Calculated properties

WNb₂Hf₂C₅ in R3m, rhombohedral, R3m order with 30% unlike pairs by PBEsol -> mean atomic volume 11.3 Å³/atom
hafnium germanate (HfGeO₄) in Pmmn, orthorhombic by PET-OMat-S (machine-learned potential) -> mean atomic volume 10.9 Å³/atom [measured: HfGeO4 (I41/a): volume = 10.34 Å³/atom (diffraction)]
Mo₃Ta₅ in P4/mmm, tetragonal by PBEsol -> mean atomic volume 16.6 Å³/atom
Ti2VRuN4 in P-6m2 by HSE06 -> mean atomic volume 9.3 Å³/atom
CdUO₄ in Cmmm, orthorhombic, +2.4% uniaxial strain along [001] by r²SCAN -> mean atomic volume 14.3 Å³/atom [measured: unstrained CdUO4 (Cmmm): volume = 14.09 Å³/atom (diffraction)]
Cu₄NdLa₂Mg₄ in Immm, orthorhombic by PBEsol -> mean atomic volume 21.7 Å³/atom
ordered Mg₀.₅Hg₀.₅PbP₂ in I-4, tetragonal by r²SCAN -> mean atomic volume 26.7 Å³/atom
KRbSe₅ in Cm, monoclinic by N12 -> mean atomic volume 30.4 Å³/atom
hcp platinum by r²SCAN -> mean atomic volume 15.4 Å³/atom [measured: Pt (Fm-3m): volume = 15.08 Å³/atom (diffraction)]
tin monoselenide (SnSe) in P6₃mc, hexagonal by PBEsol -> mean atomic volume 32.9 Å³/atom [measured: SnSe (Fm-3m): volume = 27.27 Å³/atom (diffraction)]
r-BN in R3m by rVV10 -> mean atomic volume 9.1 Å³/atom [measured: BN (F-43m): volume = 5.91 Å³/atom (diffraction)]
Nb4P5 in I4/m, +1% biaxial strain in the (001) plane by PET-OMat-S (machine-learned potential) -> mean atomic volume 17.5 Å³/atom
La2CoGa8 in P4/mmm by r²SCAN -> mean atomic volume 19.7 Å³/atom
Al₄AgCo₂Ir in R-3m, rhombohedral by HISS (remark: doubtful: the cells may be in different spin or electronic states, so their differences needn't come from the stated change) -> mean atomic volume 12.8 Å³/atom
ScAsS₂ in C2/c, monoclinic by PET-OMAD-S (machine-learned potential) -> mean atomic volume 21.1 Å³/atom
Al₃B₂P₃As₂ in R3m, rhombohedral by r²SCAN -> mean atomic volume 17.8 Å³/atom